Calculated properties

| Formula | Space group | Case | Method | Remark | Result | experimental value |
|---|---|---|---|---|---|---|
| Nb$_{2}$ZrHfO$_{8}$ | #115 | - | PET-MAD-S 1.6 (machine-learned potential) | - | volume 10.8 Å³ per atom | - |
| cubic Laves phase Pd$_{2}$Sr | - | - | PET-MAD-S 1.6 (machine-learned potential) | - | energy of formation -0.68 eV per atom | - |
| FeAu2Ni | P4/mmm | - | PET-OMat-S (machine-learned potential) | not the ground state | energy of formation 0.13 eV per atom | - |
| SiO$_{2}$ | #139 | - | LAK | doubtful: it includes the strain energy of another functional's geometry | energy of formation -3.04 eV per atom | SiO2 (alpha, P3121): formation enthalpy = -910.94 kJ/mol (298 K) |
| ZnO | - | uniaxial strain ∥ [1-100]: +2% | SevenNet-l3i5 (machine-learned potential) | without LO-TO splitting | top optical phonon 506 cm⁻¹ | unstrained ZnO (P63mc): highest zone-centre phonon = 551.7 cm⁻¹ (single crystal, 10 K, inelastic neutron scattering) |
| SiC$_{4}$ | #160 | - | PBE | - | calculated band gap 0.74 eV | - |
| Ni | Fm-3m | - | PBE | - | bulk modulus 195 GPa | bulk modulus = 186 GPa (fcc) |
| Co$_{3}$TaLi$_{4}$O$_{8}$ | #166 | - | PBE | - | net moment 0.62 μB per atom | - |
| ordered In$_{0.5}$Al$_{0.5}$Sb | #31 | +1.5% (100) biaxial strain, out-of-plane dimension fixed | PBE | - | energy relative to the unstrained cell 4.261 meV/atom; mean in-plane stress, positive in tension 1.272 GPa | - |
| SnZrSr$_{2}$O$_{6}$ | #127 | - | PBE | - | static permittivity 30.5 | - |
| KNaLi2Se2 | P4mm | +2% biaxial strain in the (001) plane, other dimensions held | PBE+D3(BJ) | - | calculated band gap 2.25 eV | - |
| SnSi2CO8 | C2 | - | r2SCAN | - | density 3.634 g/cm³; mean distance to the nearest neighbour 1.553 Å; lattice constant a 6.422 Å; lattice constant b 6.397 Å; lattice constant c 7.004 Å; β of the conventional cell 90.45 ° | - |
| Sn$_{4}$AuIn$_{4}$Ag | #5 | (010) biaxial strain, ε = +1.6% | PBEsol | - | mean in-plane stress, positive in tension 0.677 GPa | - |
| Hf$_{4}$CN$_{3}$ | #221 | (001) biaxial strain, ε = +0.5% | PBEsol | - | volume 11.8 Å³ per atom | - |
| CdSiP$_{2}$ chalcopyrite | - | - | PBE | - | hole mass (harmonic mean over directions) 0.257 m_e | hole mass = 0.7 m_e (chalcopyrite) |
| SnHgS2 | P4/mmm | - | MACE-MPA-0 (machine-learned potential) | - | energy of formation -0.20 eV per atom | - |
| WMo2Si6 | C222 | - | PBEsol | - | energy of formation -0.51 eV per atom | - |
| Ag$_{3}$InSe$_{2}$ | #47 | - | PET-OMAD-S (machine-learned potential) | - | lowest optical phonon at the zone centre (negative if imaginary) -70.49 cm⁻¹ | - |
| ordered W$_{0.5}$Mo$_{0.5}$N | #25 | - | PBE | - | energy of formation -0.20 eV per atom | - |
| ordered Si$_{0.5}$Ge$_{0.5}$ | #160 | - | PBE | without LO-TO splitting | top optical phonon 449 cm⁻¹ | Si0.5Ge0.5 (diamond-type random alloy, Fd-3m): highest zone-centre phonon = 490 cm⁻¹ (film, 300 K, Raman scattering) |
| PdVPt$_{2}$Ge$_{2}$Si$_{2}$ | #6 | - | PBEsol | - | density of states within about 0.2 eV of the Fermi level 0.562 states/eV per atom; spin polarisation near the Fermi level -4.48 %; largest spin moment on one atom 0.787 μB | - |
| WIr | P4/mmm | - | PBE | - | energy of formation -0.29 eV per atom | - |
| HgCdAsCl | #156 | - | r2SCAN+D3(BJ) | - | density of states within about 0.2 eV of the Fermi level 0.136 states/eV per atom | - |
| Ta$_{3}$Ti$_{3}$C$_{4}$Si$_{2}$ | #156 | - | SevenNet-l3i5 (machine-learned potential) | - | energy of formation -0.76 eV per atom | - |
| fluorite-type CrH$_{2}$ | - | - | SevenNet-l3i5 (machine-learned potential) | not the ground state | lowest optical phonon at the zone centre (negative if imaginary) 690.0 cm⁻¹ | - |
| YCl$_{3}$ | #176 | at p = 2 GPa | PBEsol | doubtful | hole mass (harmonic mean over directions) 1.093 m_e | - |
| Al$_{2}$Sc$_{5}$P$_{7}$ | #12 | (010) biaxial strain, ε = +2% | r2SCAN | - | longest distance from P to its first shell of neighbours 2.753 Å; strain normal to the (010) plane -0.839 % | - |
| PbMgSb₄O₁₂ | P3̄1m | - | vdW-DF-C09 | doubtful | hole mass (harmonic mean over directions) 2.371 m_e | - |
| MnFe6Pt2Pd | P4mm | +1% uniaxial strain along [001] | PBEsol | - | density of states within about 0.2 eV of the Fermi level 0.906 states/eV per atom; spin polarisation near the Fermi level -18.22 %; largest spin moment on one atom 2.880 μB; energy relative to the unstrained cell 0.506 meV/atom; uniaxial stress, positive in tension 1.167 GPa | - |
| LiNaB$_{2}$O$_{4}$ | #82 | - | PBE | - | volume 8.1 Å³ per atom | - |
| Al$_{3}$GaB$_{2}$N$_{6}$ | #156 | - | LDA | - | energy of formation -1.22 eV per atom | - |
| hcp Ag | - | +1.5% (11-20) biaxial strain, out-of-plane dimension fixed | r2SCAN | doubtful: the k-mesh, or the interpolation on it, may be too coarse | mean distance to the nearest neighbour 2.910 Å; shortest distance from Ag to its first shell of neighbours 2.910 Å; longest distance from Ag to its first shell of neighbours 2.943 Å | - |